We ran GGA-PBEsol on a two-dimensional crystal of In2SeS (ε_yy = +4%, other strain components zero, y in-plane and ⊥ shortest lattice vector) and found that its strain energy is 9.046 meV/atom and its uniaxial stress as force per unit width (positive for tension) is 2.120 N/m.
Experiment gives unstrained BaZrO3 (Pm-3m) an electronic permittivity of 4. When cubic BaZrO3 (Pm-3m) (-0.8% uniaxial strain along [111]) is calculated with DFT-LDA, the lowest zone-center optical phonon frequency (negative if imaginary) is 103.7 1/cm and the average electronic part of the relative permittivity is 4.931.
When ScAlN2 (C2/m) (-1.6% biaxial strain in the (010) plane) is calculated with GGA-PBEsol, the a is 9.865 Å, the unit cell dimension b is 3.044 Å, the unit-cell edge length c is 5.174 Å, the mass density is 4.332 g/cm^3, the mean nearest-neighbour (NN) spacing is 2.079 Å and the minimum first-shell distance around N is 2.050 Å.
We ran GGA-PBE on K3AgCr2O8 (P-3m1) (remark: without LO-TO splitting) and found that its maximum zone-center phonon frequency (no LO-TO splitting) is 955 1/cm.
When Ga5AlP6 (P3m1) is calculated with GGA-PBE, the electron effective mass m* is 0.17 m_e.
When Fe (I4/mmm) (under biaxial strain of -3.6% in the (110) plane, other dimensions fixed) is calculated with PET-OMat-S (machine-learned potential), the max. Γ phonon freq. (computed cell) is 310.3 1/cm.
When Ta5MoC6 (P-3m1) is calculated with GGA-PBE, the mass density is 13.40 g/cm^3, the mean nearest-neighbour (NN) spacing is 2.226 Å, the a is 3.156 Å, the unit-cell edge length c is 15.41 Å and the mean distance d_avg of the 6 nearest atoms from the Mo site is 2.214 Å.
We ran DFT-LDA on MnCoNi2 (C2/m) and found that its mean distance d_avg of the 12 nearest atoms from the Mn site is 2.409 Å.
When Cu5Pt3 (P-6m2) is calculated with GGA-PBEsol (remark: doubtful), the average DOS within approximately ±0.2 eV of the Fermi level is 0.415 states/eV per atom.
When unstrained Nb2AlC (P63/mmc) is measured, the bulk modulus is 208 GPa (anvil cell compression). We ran GGA-PBEsol on Nb2AlC MAX phase (P63/mmc) (on the lattice of Nb2GaC) and found that its bulk modulus K is 196 GPa.
In the lab, unstrained Se (trigonal, P3121) shows a highest zone-centre phonon of 233 cm⁻¹ (vibrational spectroscopy). When Se (P3_121) (under biaxial strain of +3% in the (0001) plane, other dimensions fixed) is calculated with PET-OMat-S+D3(BJ) (machine-learned potential) (remark: without LO-TO splitting), the maximum zone-center phonon frequency (no LO-TO splitting) is 210 1/cm.
We ran PBE+D3(BJ) on CuSiO3 (Pmn2_1) (at 2 GPa) and found that its longest Cu bond length in the first coordination shell is 1.857 Å and its relative volume change is -5.298 %.
When LuSe (P6_3mc) is calculated with GGA-PBE, the D(E_F) is 1.424 states/eV per atom and the mean Fermi velocity ⟨v_F⟩ is 2.516 10⁵ m/s.
We ran GGA-PBE on Cd4Se3Te (P3m1) ((0001) biaxial strain, ε = +2.4%) and found that its strain energy is 7.280 meV/atom and its mean biaxial stress (tension positive) is 1.641 GPa.
We ran PET-OMat-S (machine-learned potential) on ScGaN2 (Cm) and found that its volume is 13.1 Å3/atom.
When InScAsCl (R3m) is calculated with rev-vdW-DF2, the harmonic average of the effective mass of holes over crystal directions is 1.201 m_e.
When HfSiC2 (P63mc) is calculated with SevenNet-0 (machine-learned potential) (remark: without LO-TO splitting), the maximum zone-center phonon frequency (no LO-TO splitting) is 794 1/cm.
When CdBe4S3Se2 (R3m) is calculated with GGA-PBEsol, the electron effective mass m* is 0.45 m_e.
We ran GGA-PBEsol on La2O2Se (P-3m1) and found that its lowest zone-center optical phonon frequency (negative if imaginary) is 104.6 1/cm and its average electronic part of the relative permittivity is 5.756.
When a two-dimensional crystal of PdTiMoSe6 (+1.2% in-plane biaxial strain) is calculated with GGA-PBE (remark: doubtful), the work function Φ is 5.36 eV.
We ran GGA-PBE on FeB-type HfSi (Pnma) (+1% uniaxial strain along [100], other dimensions held) and found that its mean nearest-neighbour (NN) spacing is 2.594 Å, its minimum first-shell distance around Hf is 2.712 Å and its longest Hf bond length in the first coordination shell is 2.913 Å.
We ran r²SCAN on InGaAl2Sb4 (P1) (P1 ordering, 54% unlike pairs) and found that its electron effective mass m* is 0.07 m_e.
When KAgBr2 (P-3m1) is calculated with DFT-LDA, the harmonic average of the effective mass of holes over crystal directions is 1.024 m_e.
We ran GGA-PBE on SrRuPt (Imma) and found that its volume is 19.9 Å3/atom.